First-principles data

Measurements on unstrained GaN (wurtzite, P63mc) find a band gap of 3.42 eV (300 K).
Q: What does DFT-PBEsol give for wurtzite GaN in P63mc (+2% biaxial strain in the (0001) plane, other dimensions held)?
A: The computed direct gap Eg,dir is 1.629 eV.

Q: What does HSE03 give for trigonal TiHfS4 in P-3m1 (+2.4% uniaxial strain along [0001])?
A: The computed direct gap Eg,dir is 1.133 eV.

Task: estimate the WC result for rhombohedral BiSr3NaO6 in R-3c.
Answer: computed direct gap Eg,dir 1.877 eV

When SnS2 (P-3m1) is measured, the smallest direct gap is 2.88 eV (CdI2 type, single crystal, forbidden direct transitions, optical absorption).
Task: estimate the DFT-HSE06 result for 2H-SnS2 in P-3m1.
Answer: computed direct gap Eg,dir 2.675 eV

Q: What does HSEsol give for YGaAl2N4 in P3m1?
A: The computed direct gap Eg,dir is 3.469 eV.

Task: estimate the revPBE result for rhombohedral CdMgSiGeO6 in R3 (+2.25% biaxial strain in the (0001) plane, other dimensions held).
Answer: computed direct gap Eg,dir 2.579 eV

Experiment gives unstrained MoSe2 (P63/mmc) a smallest direct gap of 1.47 eV (single crystal, optical absorption).
Q: What does DFT-HSE06 give for MoSe2 in R3m (on the lattice of MoS2)?
A: The computed direct gap Eg,dir is 2.073 eV.

As measured, In0.5Ga0.5N (alloy, wurtzite, P63mc) has a band gap of 1.75 eV (film, 295 K, optical absorption).
Task: estimate the GW (G₀W₀@PBE) result for trigonal GaInN2 in P3m1.
Answer: computed direct gap Eg,dir 1.009 eV

Task: estimate the HSE06@PBE result for orthorhombic HfSnO4 in Cmmm.
Answer: computed direct gap Eg,dir 3.909 eV

Experimentally, unstrained BaF2 (fluorite, Fm-3m) has a smallest direct gap of 11.0 eV (single crystal, Γ15-Γ1 interband transition, above exciton peak, reflection spectra).
Q: What does B3LYP give for BaF2 in Fm-3m (on the lattice of SrF2)?
A: The computed direct gap Eg,dir is 9.836 eV.

Q: What does PW91 give for HfWO5 in I4mm?
A: The computed direct gap Eg,dir is 1.554 eV.

Q: What does HSE03 give for orthorhombic MoW2Si6 in C222 (remark: doubtful: the step to a band edge, which was taken from another method's bands, may not hold here)?
A: The computed direct gap Eg,dir is 0.838 eV.

Q: What does HSE06@PBE give for tetragonal ZrHfGe2O8 in I-4 (-2.25% biaxial strain in the (001) plane, other dimensions held)?
A: The computed direct gap Eg,dir is 6.359 eV.

When MoO3 (orthorhombic alpha-MoO3, Pnma) is measured, the smallest direct gap is 3.2 eV (nanostructure, diffuse reflectance spectroscopy).
Q: What does HSE06@PBE give for MoO3-II?
A: The computed direct gap Eg,dir is 4.282 eV.

Experiment gives Ga4PAs3 (alloy, F-43m) a band gap of 1.72 eV (film, photoluminescence).
Task: estimate the DFT-PBEsol result for orthorhombic Ga4PAs3 in Amm2.
Answer: computed direct gap Eg,dir 0.697 eV

Task: estimate the DFT-r2SCAN result for orthorhombic Si2GeO6 in C222 (+2% uniaxial strain along [100]).
Answer: computed direct gap Eg,dir 5.402 eV